Simulation summary

## ScZnGa (space group P6$_3$mc)
r2SCAN+rVV10 results
mass per unit volume: 5.80 g/cm³
E$_{hull}$ (compound itself excluded from the hull): -52 meV/atom
atomisation energy per atom: 3.60 eV atom⁻¹
D(E$_F$): 0.15 per eV per atom

## LiPd$_4$InSi (space group P4/mmm)
phonons alone in r2SCAN, at 300 K results
r2SCAN electron mean free path at 300 K: 22.8 nm

## InI (space group Cmcm)
r2SCAN meta-GGA results
electronic contribution to the dielectric constant: 9.10
experiment: electronic permittivity = 7.7

## BaZn$_2$GeSi (space group I4mm)
r2SCAN meta-GGA results
net magnetic moment μ: 0.00 μB per atom

## K$_2$LiS (space group P4/nmm)
DFT (PBEsol) results
mass per unit volume: 1.53 g/cm³
D(E$_F$): 0.23 per eV per atom

## ReFeB (space group Pnma)
r2SCAN meta-GGA results
net magnetic moment μ: 0.00 μB per atom

## Tc$_5$ZnGa$_3$Si$_6$ (space group P-1)
r2SCAN meta-GGA results
E$_{form}$: -0.49 eV atom⁻¹

## LiSbO2 (space group C2/c)
derived from perturbation theory for the dielectric response (r2SCAN) results
in-plane optical anisotropy Δn: 0.100

## Tb$_2$CdTl$_3$ (space group Cmmm)
r2SCAN meta-GGA results
remark: 4f moments left out
net magnetic moment μ: 0.00 μB per atom

## LiMgCuBe3 (space group R-3m)
r2SCAN meta-GGA results
volume per atom: 11.6 A^3/atom

## NbCrSi (space group P-62m)
DFT (PBE) results
mass per unit volume: 6.80 g/cm³
E$_{hull}$ (compound itself excluded from the hull): 19 meV/atom
atomisation energy per atom: 5.73 eV atom⁻¹
D(E$_F$): 0.58 per eV per atom
experiment: density = 6.6 g/cm³ (Fe2P type, direct density measurement)

## cristobalite-like BPO$_4$, gap: G0W0
the Bethe-Salpeter equation (on r2SCAN's bands) results
S$_1$ exciton binding energy (BSE): 1.386 eV
energy offset ΔE of the lowest optically bright exciton from the lowest singlet state: 676 meV
energy spacing from the lowest singlet exciton (S$_1$) to the first nondark one: 568 meV
ΔE$_{ST}$: 457.4 meV

## CaP (space group P-62m)
HSE06 hybrid DFT results
calculated band-gap energy: 1.00 eV

## CaGeTe$_2$ (space group R-3m)
r2SCAN+rVV10 results
m*$_{DOS}$,e: 1.07 m0
m*$_e$ along the lightest axis: 0.27 m0
electron effective mass in the heaviest direction: 0.83 m0
splitting between the lowest and next conduction bands at the conduction band minimum: 0.00 eV
density of states effective mass of holes m$_{dh}$: 1.04 m0
m$_h$* along the lightest direction: 0.75 m0

## Ca$_6$Tl$_5$F$_2$ (space group I4/mmm)
r2SCAN+rVV10 results
volume per atom: 24.8 A^3/atom

## KSr3F6 (space group R-3m)
rev-vdW-DF2 results
net magnetic moment μ: 0.00 μB per atom

## BiPoI (space group P3m1)
HSE06 hybrid DFT results
calculated band-gap energy: 1.14 eV

## TiAlSi (space group Cmcm)
r2SCAN meta-GGA results
volume per atom: 14.8 A^3/atom

## Lu2YPd3As3 (space group Amm2)
a learned potential, at 300 K with vibrations, on a structure that the potential relaxed and DFT didn't results
volume at 300 K from a machine-learned potential including vibrational effects: 18.55 A^3/atom

## LiTaWO6 (space group P-421m)
r2SCAN meta-GGA results
remark: without LO-TO splitting
maximum zone-center phonon frequency (no LO-TO splitting): 980 cm⁻¹

## CsAlSiS$_4$ (space group I-4)
r2SCAN+rVV10 results
net magnetic moment μ: 0.00 μB per atom

## TlCdF3 (space group Pm-3m)
the Bethe-Salpeter equation (on r2SCAN's bands) results
S$_1$ exciton binding energy (BSE): 0.796 eV
energy offset ΔE of the lowest optically bright exciton from the lowest singlet state: 0.000 meV
total oscillator strength of the lowest bright exciton: 11.10 per nm³
ΔE$_{ST}$: 560.3 meV

## Pt2B (space group Pnnm)
time-dependent LDA results
main EELS peak energy (TDDFT): 30.5 eV

## Cs$_2$TlBiF$_6$ (space group R-3)
r2SCAN+rVV10 results
volume per atom: 22.5 A^3/atom
experiment: Cs2TlBiF6 (Fm-3m): volume = 23.01 Å³/atom (diffraction)

## PdNb$_2$S$_6$ (space group C2/m)
r2SCAN+rVV10, from the optical spectrum results
ħω_p (Drude): 1.68 eV

## K2TeF6 (space group P-3)
HSE06 hybrid DFT results
calculated band-gap energy: 4.61 eV

## CsI$_2$Br (space group R3m)
r2SCAN+rVV10 results
mass per unit volume: 4.59 g/cm³
E$_{hull}$ (compound itself excluded from the hull): 36 meV/atom
atomisation energy per atom: 2.32 eV atom⁻¹

## CaAs (space group P6$_3$/mmc)
r2SCAN+rVV10, from the optical spectrum results
ħω_p (Drude): 4.95 eV

## Rb$_3$SbO$_3$ (space group P2$_1$3)
r2SCAN meta-GGA results
net magnetic moment μ: 0.00 μB per atom

## Li$_4$ScH$_3$O$_2$ (space group R-3m)
r2SCAN+rVV10 results
net magnetic moment μ: 0.00 μB per atom

## InOI (space group Pmmn)
rev-vdW-DF2 results
mass per unit volume: 5.81 g/cm³
E$_{hull}$ (compound itself excluded from the hull): 32 meV/atom

## BaS3 (space group P-421m)
HSE06 hybrid DFT results
calculated minimum direct band gap: 2.47 eV
experiment: BaS3 (P-421m): optical gap = 2.6 eV (give or take 0.1, at room temperature, from a Tauc plot of transmittance, on a polycrystalline film)